SnSi₅ (P3m1), -1% biaxial strain parallel to (0001) | DFT-PBE | frequency of the lowest Γ-point optical mode (negative values denote imaginary frequencies) 66.52 1/cm
GeSi₃C₃Sn (P3m1) | GFN1-xTB (tight binding) | DOS near EF (about ±0.2 eV) 0.105 states/eV per atom | G_Hill 45.17 GPa | modulus of elasticity (Hill average) 122.3 GPa | elastic tensor component C11 233.1 GPa | elastic tensor component C12 75.02 GPa | elastic tensor component C13 97.94 GPa
hexagonal close-packed Zn, +1% [0001] uniaxial strain | PET-OMat-S (machine-learned potential) (remark: without LO-TO splitting) | ω_max(Γ) 164 1/cm; vs measured: unstrained Zn (hcp, P63/mmc): highest zone-centre phonon 4.57 THz (80 K, Γ3+ mode)
ordered Mo₀.₅W₀.₅S₂ (P6̄m2), +1% biaxial strain parallel to (0001) | PBE+D3(BJ) | theoretical bandgap energy 0.77 eV; vs measured: unstrained Mo0.5W0.5S2 (alloy, P63/mmc): band gap 1.4 eV (photoluminescence at ambient conditions)
PdPtCl₄ (Pc) | DFT-PBEsol | heat of formation -0.48 eV/atom
MgIn (Pm3̄m) | DFT (LDA) | DOS near EF (about ±0.2 eV) 0.411 states/eV per atom | ⟨vF⟩ 14.63 10⁵ m/s
Hf2InC MAX phase (P63/mmc) | DFT-PBEsol | DOS near EF (about ±0.2 eV) 0.245 states/eV per atom
Zr₂VCN₂ (P3̄m1) | revTPSS (remark: doubtful) | DOS near EF (about ±0.2 eV) 0.445 states/eV per atom
Ru₂Au₂CdGe (P6̄m2) | MACE-MPA-0 (machine-learned potential) | G_Hill 32.47 GPa | modulus of elasticity (Hill average) 91.07 GPa | elastic tensor component C11 221.4 GPa | elastic tensor component C12 147.7 GPa | elastic tensor component C13 97.61 GPa | elastic tensor component C33 274.9 GPa
epsilon-Fe, +2.25% biaxial strain parallel to (101̄0), zero out-of-plane strain | DFT-PBE (remark: doubtful; without LO-TO splitting) | ω_max(Γ) 277 1/cm
PdAuAgIn (F4̄3m) | DFT (LDA) (remark: without LO-TO splitting) | ω_max(Γ) 163 1/cm
CuIn2SnO6 (P-6m2), at 20 GPa | r2SCAN+rVV10 | magnetic moment 0.12 μ_B/atom
BaSrIrO₄ (I4mm) | DFT-PBEsol | cell volume per atom 14.3 Å^3/atom
YAgO2 (P63/mmc) | DFT-PBE | cell length a 3.531 Å | c-axis length 12.45 Å | volumetric mass density 5.649 g/cm3 | avg. NN distance rNN 2.126 Å | shortest bond length from Y to its first coordination sphere 2.290 Å | first-shell Y bond distance (max.) 2.290 Å
Cu₃NbSe₂S₂ (Cmm2), -0.5% biaxial strain parallel to (001) | GLLB-SC | hole eff. mass (directional harmonic avg.) 0.655 m_e
Sn₂GeSeTe₂ (P3̄m1), -1.5% biaxial strain parallel to (101̄0) | DFT-PBE | theoretical bandgap energy 0.00 eV